Simulation summary

1. Rb2PdSe2S4 (#84): r²SCAN+rVV10 net spin moment 0.00 μ_B/atom
2. Sc3Ni4Si4 (#71): r2SCAN meta-GGA V/N 14.1 A^3/atom
3. Na3Mn2AuO6 (P-1): r²SCAN+U+rVV10 V/N 11.4 A^3/atom
4. Pd2Ga (#62): GGA-PBE incompressibility 150 GPa
5. InSBr (indium sulfide bromide) (#156): r²SCAN+rVV10 theoretical offset of the lowest direct gap above the band gap E_g in a free-standing single layer 0.29 eV, depth of the highest occupied state below the vacuum level in an isolated layer 7.24 eV, vacuum level offset ΔE_vac between the two sides of an isolated layer 0.35 eV, theoretical band gap increase from bulk to freestanding monolayer 0.27 eV, net sheet magnetisation of a free-standing layer 0 μB per nm²
6. Rb6Fe2Ge5As7 (#8): r2SCAN meta-GGA V/N 27.7 A^3/atom
7. CeBr2Cl2 (#13): r²SCAN+rVV10 V/N 33.0 A^3/atom
8. Li3Ni2SbO6 (C2/m): r²SCAN+U maximum local magnetic moment 1.69 μB, net magnetization 0.00 T, E(lowest non-FM order) − E(FM) -1 meV per magnetic atom [measured: ordered moment 1.62 μB (for Ni, low-temperature neutron powder diffraction)]
9. Na(NH3)BH4 (#9), NSP calculation: r2SCAN meta-GGA ρ 0.90 g/cc, cohesive energy of the solid 3.19 eV atom⁻¹
10. Na2MnCl4 (#55): r²SCAN+U largest altermagnetic band splitting 0.03 eV, energy gain of the most stable altermagnetic configuration over the lowest non-altermagnetic one 0.0 meV per magnetic atom
11. MgCd2WO6 (#146): r²SCANh net spin moment 0.00 μ_B/atom
12. Li4I3Br (#121): r²SCAN+rVV10 net spin moment 0.00 μ_B/atom
13. NaSmAu4 (#216): r2SCAN meta-GGA ρ 12.99 g/cc, density of states at the Fermi level 0.46 per eV per atom
14. NaLaS2 (I41/amd): r2SCAN meta-GGA ΔE_f -2.13 eV atom⁻¹
15. half-Heusler LiInSn: r2SCAN meta-GGA ρ 5.26 g/cc, cohesive energy of the solid 2.71 eV atom⁻¹, density of states at the Fermi level 0.02 per eV per atom
16. SrGeP2 (#119): r2SCAN meta-GGA ΔE_f -0.55 eV atom⁻¹
17. BiAuF8 (#2): r²SCAN+D4 ρ 5.72 g/cc
18. K2LiScSb2 (#115): r2SCAN meta-GGA V/N 31.8 A^3/atom
19. r-BS (R-3m): HSE06 hybrid DFT theoretical minimum direct band gap 4.27 eV
20. ThMn4As4 (#10): r2SCAN meta-GGA ρ 5.87 g/cc, cohesive energy of the solid 4.02 eV atom⁻¹
21. VReCl6 (Fm-3m): r²SCAN+rVV10 net spin moment 0.00 μ_B/atom
22. RbInSn2 (#19): r2SCAN meta-GGA ρ 5.44 g/cc, E_hull (compound itself excluded from the hull) 22 meV/atom, cohesive energy of the solid 2.66 eV atom⁻¹
23. Li2BO2F (Pmc21), wavelength: 1064: crystal optics for second-harmonic generation (r²SCAN's bands, shifted to HSE06's gap) spatial walk-off in the optimum phase-matching direction for SHG of 1064 nm light 1.6 deg, birefringence at a wavelength of 1064 nm 0.087, shortest phase-matching SHG output wavelength 173 nm
24. NiInCl3 (P63/mmc): r²SCAN+U+rVV10 net spin moment 0.00 μ_B/atom
25. BaLuF5 (P4/nbm): r2SCAN meta-GGA net spin moment 0.00 μ_B/atom
26. Y13Co4Ni2 (#71): r2SCAN meta-GGA net spin moment 0.09 μ_B/atom
27. Li2CuN (#12): HSE06 hybrid DFT theoretical band gap 0.65 eV
28. Ti3Ni2Si (#227): r2SCAN meta-GGA net spin moment 0.33 μ_B/atom
29. TlLuS2 (#166): r²SCAN+rVV10 reaction energy for loss of sulfur as a solid 1.85 eV atom⁻¹, first-stage gravimetric sulfur release capacity 3.6 %
30. Ce2OsIr3Si4 (#115): GGA-PBE ρ 11.22 g/cc, cohesive energy of the solid 6.70 eV atom⁻¹, density of states at the Fermi level 0.80 per eV per atom
31. orthorhombic SZO (#62): GGA-PBE ρ 5.33 g/cc, E_hull (compound itself excluded from the hull) -34 meV/atom, cohesive energy of the solid 6.72 eV atom⁻¹ [measured: density 5.48 g/cm³]
32. AlVO3 (#161): r²SCAN+U net spin moment 0.40 μ_B/atom